Simulation summary

r²SCAN+D4 run on α-tellurium dioxide finished: volume = 14.7 Å³/atom [observed: volume = 14.70 Å³/atom (diffraction)]